Calculated properties

Compound & Symmetry & Case & Method & Remark & Result & experimental value \\
\hline
HfW$_{2}$S$_{3}$Se$_{3}$ & - & atomically thin sheet & LDA & doubtful & ionization potential (IP) 5.81 eV & - \\
L12 Ni$_{3}$Pt & - & - & PBE & - & net spin moment 0.65 Bohr magnetons per atom & saturation moment per atom 0.38 μB (Cu3Au type (L1_2), ordered, annealed, ordered; extrapolated to 0 K) \\
Ta2Se5 & Pmm2 & - & PBE & - & formation energy from the elements -0.36 eV per atom & - \\
InGaMgO$_{4}$ & No. 160 & - & PBEsol & - & volume per atom 11.7 Å3/atom & - \\
TiTaNbO$_{6}$ & No. 12 & - & PBE & - & DOS within ~0.4 eV of E$_{F}$ 0.307 states/eV per atom & - \\
GdSn$_{3}$ & No. 123 & - & PBEsol & - & volume per atom 25.1 Å3/atom & GdSn3 (Pm-3m): volume 25.46 Å³/atom (diffraction) \\
In$_{5}$Sn & No. 12 & -1.5% biaxial strain parallel to (010) & PBE & - & volume per atom 27.9 Å3/atom & - \\
Ti2VMoN4 & Cm & +1.2% biaxial strain in the (010) plane & PBE & - & maximum first-shell V–neighbour separation r$_{max}$ 2.268 Å; lattice strain perpendicular to the (010) planes -0.796 % & - \\